Calculated properties

- Nb2W2CN (space group P4mm): RPBE ΔE_f -0.49 eV per atom
- W3Nb2 (space group I4/mmm): SevenNet-0 (machine-learned potential) ΔE_f -0.09 eV per atom
- cubic Rb2Se, +2.4% biaxial strain in the (001) plane: PBEsol calculated bandgap energy 1.73 eV
- MgO (space group Fm-3m): PBEsol incompressibility 158 GPa [experiment: bulk modulus = 162.8 GPa (periclase, 298 K, adiabatic, Voigt-Reuss-Hill average)]
- Hf2ZrCN2 (space group P3m1): PBEsol (remark: without LO-TO splitting) highest optical phonon frequency at Γ 604 cm-1
- AlB2-type ScB2 (space group P6/mmm), at 6 GPa: r2SCAN lowest optical phonon frequency at Γ (imaginary shown as negative) 436.0 cm-1, phonon-limited in-plane resistivity ρ_ab at room temperature 7.631 μΩ·cm, ρ_ph(300 K) along c 8.597 μΩ·cm, electron-phonon mass enhancement parameter λ 0.309, electron mean free path at room temperature 14.62 nm [experiment: ScB2 (P6/mmm) at ambient pressure: resistivity = 55 μΩ cm (293 K, approximate, read from a figure)]
- wurtzite CdS (space group P63mc): LDA (remark: doubtful: it includes the strain energy of another functional's geometry) ΔE_f -0.69 eV per atom [experiment: formation enthalpy = -161.9 kJ/mol, or -0.839 eV/atom (greenockite, 298.15 K)]
- InBPSb (space group R3m), +3% biaxial strain in the (0001) plane, other dimensions held: vdW-DF-C09 calculated lowest direct bandgap 0.390 eV
- rock-salt NbC (space group Fm-3m), +3% biaxial strain in the (001) plane: PBEsol DOS near E_F (about ±0.2 eV) 0.384 states/eV per atom, average electron speed at the Fermi level 7.826 10⁵ m/s, direction-averaged Drude plasma frequency 7.321 eV, basal-plane Drude plasma energy ħω_p 7.236 eV, ħω_p,c 7.488 eV, mean ρ_0 × λ over crystal directions 7.268 10⁻¹⁶ Ω m²
- AlB3P4 (space group P-43m): HSE06 calculated bandgap energy 1.75 eV
- B2 ScCu (space group Pm-3m): PBEsol ω_max(Γ) of the simulation cell 232.5 cm-1, isotropic Poisson ratio (VRH) 0.308, v_L (polycrystal) 5.369 km/s, S-wave velocity of the polycrystalline material 2.826 km/s, elastic Debye temperature θ_D 369.7 K
- NbMoCSi (space group P3m1), on the lattice of WMoCSi: r2SCAN calculated bandgap energy 0.00 eV
- rock-salt SrTe (space group Fm-3m), at 2 GPa: PBEsol single-crystal elastic constant C44 14.58 GPa, isotropic Poisson ratio (VRH) 0.269, v_L (polycrystal) 3.830 km/s, S-wave velocity of the polycrystalline material 2.154 km/s, elastic Debye temperature θ_D 219.9 K
- B2 PdCu, +2.4% biaxial strain in the (001) plane, other dimensions held: PBEsol ρ(300 K) 5.1 μΩ·cm [experiment: unstrained PdCu (Pm-3m): resistivity = 5.48 μΩ cm (polycrystal, 295 K, resistometry)]
- NbMo2 (space group P-3m1): r2SCAN elastic Debye temperature θ_D 417.6 K
- K4Li4TeS3 (space group I4mm): PBEsol m_e* 0.31 mₑ
- hcp Re, -2.4% biaxial strain in the (0001) plane: r2SCAN (remark: without LO-TO splitting) highest optical phonon frequency at Γ 131 cm-1
- AlBN2 (space group R3m): PBEsol length of lattice vector a 2.847 Å, cell parameter along the c axis 14.02 Å, density 3.330 g cm⁻³, average nearest-neighbor distance 1.642 Å, shortest Al–neighbor distance in the first coordination shell 1.806 Å, d_max from Al to its first coordination shell 1.882 Å
- rhombohedral LaAlO3 (space group R-3c): MACE-MPA-0 (machine-learned potential) average volume per atom 11.2 Å³ per atom [experiment: volume = 10.85 Å³/atom (diffraction)]
- alpha-Zr, at 4 GPa: r2SCAN bulk resistivity × MFP, basal plane 16.45 10⁻¹⁶ Ω m², c-axis resistivity scaling figure of merit (ρ_0λ) 10.93 10⁻¹⁶ Ω m²
- AgAl3 (space group I4/mmm): PET-OMAD-S (machine-learned potential) ΔE_f 0.03 eV per atom
- Ti2Li (space group P63/mmc): r2SCAN (remark: doubtful: it relaxed to a cell whose proportions differ from the given one's by over 8%) net magnetic moment μ 0.96 μ_B/atom
- wurtzite CdTe (space group P63mc): Stillinger-Weber (force field) average volume per atom 34.4 Å³ per atom [experiment: CdTe (F-43m): volume = 34.01 Å³/atom (diffraction)]
- Ta2Re3 (space group R-3m): PBEsol single-crystal elastic constant C33 521.3 GPa, single-crystal elastic constant C44 151.1 GPa, direction-averaged Drude plasma frequency 6.409 eV, basal-plane Drude plasma energy ħω_p 6.352 eV, ħω_p,c 6.521 eV, mean ρ_0 × λ over crystal directions 8.413 10⁻¹⁶ Ω m²
- ScAu2 (space group I4/mmm): PET-OMAD-S (machine-learned potential) (remark: without LO-TO splitting) highest optical phonon frequency at Γ 222 cm-1
- Ru2CuAl (space group Pmm2): MACE-MPA-0 (machine-learned potential) average volume per atom 13.6 Å³ per atom
- ScAlN2 (space group R-3m), -1.6% biaxial strain in the (0001) plane: SevenNet-l3i5 (machine-learned potential) energy relative to the unstrained structure 7.768 meV atom⁻¹, average in-plane stress (tensile positive) -8.012 GPa
- MgGeAs2 (space group R-3m): r2SCAN average volume per atom 19.9 Å³ per atom
- ScInAlN3 (space group P3m1): PBEsol length of lattice vector a 3.119 Å, cell parameter along the c axis 7.601 Å, density 5.932 g cm⁻³, average nearest-neighbor distance 2.169 Å, shortest In–neighbor distance in the first coordination shell 2.269 Å, d_max from In to its first coordination shell 2.303 Å
- 3C-SiC (space group F-43m), -2% uniaxial strain along [110]: LDA m_e* 0.28 mₑ [experiment: unstrained SiC (cubic, F-43m): electron mass = 0.345 m_e (average mass at X valley)]
- LiZnGe (space group P6_3mc): PBEsol ΔE_f -0.21 eV per atom
- wurtzite CdO (space group P6_3mc): PET-OMAD-S (machine-learned potential) single-crystal elastic constant C44 14.09 GPa, isotropic Poisson ratio (VRH) 0.439, v_L (polycrystal) 4.253 km/s, S-wave velocity of the polycrystalline material 1.406 km/s, elastic Debye temperature θ_D 188.3 K [experiment: CdO (NaCl structure, Fm-3m): Debye temperature = 255 K (diffraction, divalent-ion scattering factors, X-ray Debye-Waller factors)]